Sn2PtSSe5, free-standing 2D crystal, isotropic in-plane strain of +4.5% | PBE (remark: doubtful) | electron affinity 4.75 eV
4H diamond (C) in P63/mmc, +1.6% uniaxial strain along [0001] | SCC-DFTB (tight binding) | V/N 5.7 Å³ per atom [lab value: unstrained C (Fd-3m): volume = 5.67 Å³/atom (323 K, diffraction)]
Mg2CdZnO4 in P4mm, tetragonal, uniaxially strained by +0.8% along [110] | PW91 | computed bandgap 0.76 eV
PtPdF8 in C2 | PET-MAD-S 1.6 (machine-learned potential) | formation enthalpy -1.40 eV atom⁻¹
Al4PAs3 in Amm2 | PBEsol (remark: doubtful) | ε∞ (isotropic average) 9.188 | directionally averaged long-wavelength refractive index 3.031
niobium monophosphide in P-6m2, hexagonal | PBE | bulk modulus K 186 GPa [lab value: NbP (I41md): bulk modulus = 207 GPa (synchrotron XRD in a diamond anvil cell)]
CdZnTe2 in R3m, rhombohedral, under biaxial strain of -0.75% in the (0001) plane | bond-order (force field) | strain energy per atom 0.591 meV per atom | mean in-plane stress σ∥ (positive = tensile) -0.487 GPa
hcp elemental tin in P63/mmc, hexagonal | SevenNet-0 (machine-learned potential) (remark: without LO-TO splitting) | highest optical phonon frequency at Γ 49 cm-1 [lab value: Sn (β-Sn, I41/amd): highest zone-centre phonon = 132.5 cm⁻¹ (Γ5 mode, neutron scattering)]
RbNbCl6, free-standing 2D crystal | PBEsol | valence band maximum below the vacuum level 7.60 eV
ZnRuAs2 in R3m, rhombohedral | MACE-MPA-0 (machine-learned potential) | formation enthalpy 0.09 eV atom⁻¹
WNb2 in P-3m1 | PBE | lowest q = 0 optical phonon frequency ν_opt (minus sign if imaginary) 144.9 cm-1
9R-barium metagermanate | MACE-MPA-0 (machine-learned potential) | V/N 13.7 Å³ per atom